Computed values

compound, space group, system, functional, conduction band minimum below the vacuum level [eV], experiment
GaIn₂P₂As, #44, "(010) facet, slab thickness = 12.3 Å", DFT (r2SCAN), 3.9, -
Ta₃N₅, -, "thin film exposing the (001) face, thickness ≈ 10 Å, V substituted for the outermost Ta", DFT (PBE), 4.5, -
YLiS₂, #166, "(11-20) facet, slab thickness = 5.8 Å", DFT (PBEsol), 3.2, -
Cd₃SSe₂, #119, "(100) facet, slab thickness = 8.6 Å", DFT (PBE), 4.4, -
alpha-CdSO₄, -, "(100) facet, slab thickness = 16.4 Å", PBE+D3(BJ), 4.6, -
orthorhombic GeS, Pnma, "sheet, 2 layers", rev-vdW-DF2, 3.7, GeS (Pnma): electron affinity = 4.11 eV (photoemission ionisation energy minus band gap)
In2PAs, R3m, "(11-20) surface, 4.3 Å film", DFT (PBE), 3.6, -
Ta₂O₅, #65, "(010) facet, slab thickness = 13.0 Å", PBE0@PBE, 3.7, Ta2O5 (phase not stated): electron affinity = 3.3 eV